First-principles data

ZrPtSi2 [#31] was studied in PBE, where its volume equals 15.9 Å3/atom.
Within PBE, TaWO4 [#65] is found to have a volume of 11.7 Å3/atom.
Within PBEsol, InGaO3 [R3c] is found to have a volume of 11.0 Å3/atom. When InGaO3 (P63/mmc) is measured, the volume is 11.42 Å³/atom (diffraction).
Within PET-OMat-S (machine-learned potential), TiTaRu2 [Fm-3m] is found to have a volume of 15.3 Å3/atom.
Within PET-MAD-S 1.6 (machine-learned potential), W3Ag [#65] is found to have a volume of 16.2 Å3/atom.
Mn2FeCo2Ni7 [#6] was studied in MEAM (force field), where its volume equals 11.3 Å3/atom.
Within PBE, MgZnSSe [P3m1] is found to have a volume of 23.4 Å3/atom.
Within WC, LiAgTaNbO6 [#146] is found to have a volume of 11.5 Å3/atom.